According to DFT-PBE, ordered Al$_{0.5}$Ga$_{0.5}$ (P4/mmm) (at p = 6 GPa) (remark: doubtful) has a density of states within about 0.2 eV of the Fermi energy of 0.358 states/eV per atom.
Experimentally, CaF2 (Fm-3m) has a band gap of 12.0 eV. At the HSEsol level, CaF$_{2}$ (Pmc2$_{1}$) shows a theoretical band gap of 8.54 eV.
At the PET-MAD-S 1.6 (machine-learned potential) level, TiNbCN (P4/mmm) shows a single-crystal elastic constant C44 of 126.3 GPa.
At the SevenNet-l3i5 (machine-learned potential) level, ordered AgTa$_{0.5}$Nb$_{0.5}$O$_{3}$ (C2) (remark: without LO-TO splitting) shows a highest phonon wavenumber at q = 0 (without LO–TO splitting) of 730 cm⁻¹.
At the DFT-PBE level, BaSrReSnO6 (P3m1) (remark: without LO-TO splitting) shows a highest phonon wavenumber at q = 0 (without LO–TO splitting) of 770 cm⁻¹.
At the DFT-r2SCAN level, a sheet of Ga2SeS shows a wavenumber of the lowest-lying optical phonon at the Brillouin zone centre (negative if imaginary) of 65.48 cm⁻¹.
At the DFT-PBEsol level, NbSiC$_{2}$ (Pm) shows a volume per atom of 11.8 Å3/atom.
At the GW (G₀W₀@PBE) level, GaAlAsSb (R3m) (+4.5% shear strain between [1-100] and [11-20]) (remark: doubtful: the step to a band edge, which was taken from another method's bands, may not hold here) shows a theoretical minimum vertical band gap of 0.934 eV.
According to DFT-r2SCAN, ordered MgGe$_{0.5}$Si$_{0.5}$N$_{2}$ (Pc) (strained +3% in shear between [100] and [010]) has an electron effective mass m* of 0.31 m₀.
According to PBE+D3(BJ), HfSn$_{3}$S$_{7}$Se (P3m1) (at p = 1.5 GPa) has a ΔV/V$_{0}$ of -4.149 %.
According to DFT-PBE, ordered Hg$_{0.5}$Zn$_{0.5}$S (R3m) (remark: without LO-TO splitting) has a highest phonon wavenumber at q = 0 (without LO–TO splitting) of 306 cm⁻¹.
When Fe2O3 (maghemite (γ)) is measured, the saturation moment per atom is 0.486 μB (0 K). According to DFT-PBEsol, Fe$_{2}$O$_{3}$ (R-3c) has a magnetic moment of 0.40 Bohr magnetons per atom.
According to MACE-MPA-0+D3(BJ) (machine-learned potential), In$_{7}$N$_{2}$P$_{3}$As$_{2}$ (Cm) ((010) in-plane biaxial strain of -1.5%) has a volume per atom of 22.7 Å3/atom.
At the DFT-PBE level, ordered Ta$_{0.25}$Nb$_{0.75}$P (Pm) (uniaxial [001] strain of -0.5%) shows a volume per atom of 17.2 Å3/atom.
At the mBJ level, CaYGaO$_{4}$ (I4mm) shows a theoretical band gap of 5.12 eV.
According to DFT-PBEsol, SrAlSn (P-6m2) (lattice fixed to that of SrAlGe) has a wavenumber of the lowest-lying optical phonon at the Brillouin zone centre (negative if imaginary) of -79.96 cm⁻¹.
At the WC level, an atomically thin sheet of BiSbSe$_{3}$ (remark: doubtful) shows an electron affinity (EA) of 5.01 eV.
According to DFT-r2SCAN, ordered InP$_{0.75}$Sb$_{0.25}$ (R3m) (remark: without LO-TO splitting) has a highest phonon wavenumber at q = 0 (without LO–TO splitting) of 323 cm⁻¹.
According to DFT-PBEsol, ZrTiN2 (P-6m2) (+1.5% biaxial strain in the (0001) plane) (remark: without LO-TO splitting) has a highest phonon wavenumber at q = 0 (without LO–TO splitting) of 673 cm⁻¹.
Measurements on LiTaO3 (hexagonal, R3c) find a formation enthalpy of -1419.2 kJ/mol (298 K). At the DFT-PBE level, LiTaO$_{3}$ (Pnma) shows a formation energy from the elements of -2.62 eV per atom.
As measured, CuCl2 (monoclinic layered, C2/m) has an ordered moment of 0.5 μB (for Cu, 2 K, neutron powder diffraction). According to DFT (LDA), CuCl2 (P-3m1) has a density of states within about 0.2 eV of the Fermi energy of 1.212 states/eV per atom, a Fermi-surface average of v$_{F}$ of 1.382 10⁵ m/s, a degree of spin polarisation around E$_{F}$ of -85.63 % and a largest local spin magnetic moment μ$_{spin}$ of 0.485 μB.
According to SevenNet-l3i5 (machine-learned potential), LiCu$_{2}$ (P6/mmm) has a volume per atom of 12.8 Å3/atom.
Experiment gives Rb2TiCl6 (Fm-3m) a volume of 27.13 Å³/atom (diffraction). According to SCAN, vacancy-ordered double perovskite Rb2TiCl6 (Fm-3m) has a volume per atom of 27.3 Å3/atom.
Experimentally, PdFe (CuAuI type, P4/mmm) at ambient pressure has an ordered moment of 2.85 μB (for Fe). At the PW91 level, PdFe (Pm-3m) (at 7.5 GPa) shows a density of states within about 0.2 eV of the Fermi energy of 1.346 states/eV per atom, a degree of spin polarisation around E$_{F}$ of -84.81 % and a largest local spin magnetic moment μ$_{spin}$ of 3.041 μB.